DFT results

Formula	Space group	Case	Method	Remark	Volume [Å³/atom]	measured
zinc-blende scandium nitride	-	-	PBE	-	14.7	ScN (Fm-3m): volume 11.39 Å³/atom (diffraction)
tetragonal Al8Mn4Zr	I4/mmm	-	r²SCAN	-	13.9	-
trigonal Al2InP3	P3m1	-	MACE-MPA-0+D3(BJ) (machine-learned potential)	-	21.9	-
monoclinic Ni2Ir2SiGe3	Pm	under an applied pressure of 4 GPa	AM05	-	13.6	-
CaCo2O3	Pmmn	-	PBE+U	-	13.2	-
trigonal Ba3SiS	P3m1	under an applied pressure of 2 GPa	PBEsol	doubtful	33.3	-
trigonal Sn5Si	P-3m1	-	PW91	-	33.9	-
YSeH	P-6m2	+1.2% uniaxial strain along [11-20]	PBEsol	-	16.1	-
trigonal Sc2Ge2Te5	P-3m1	(0001) in-plane biaxial strain of -1.2%	LDA	-	26.7	-
tetragonal nickel(II) oxide	P4_2/mmc	-	LDA	-	9.3	NiO (Fm-3m): volume 9.08 Å³/atom (diffraction)
rhombohedral NbHfC2	R-3m	-	r²SCAN	-	11.8	-
SrTi2GeO6	P4/mmm	at 2 GPa	PBEsol	-	11.4	-
δ′-NbN	P63/mmc	-	LDA	-	10.3	volume 10.55 Å³/atom (diffraction)
tetragonal copper indium oxide	P4mm	under an applied pressure of 9 GPa	PBEsol	-	11.0	CuInO2 (R-3m) at ambient pressure: volume 13.60 Å³/atom (diffraction)
orthorhombic NbHf2VO8	Cmm2	-	r²SCAN	-	11.8	-
AgAu7	Fm-3m	-	EAM (force field)	-	16.9	-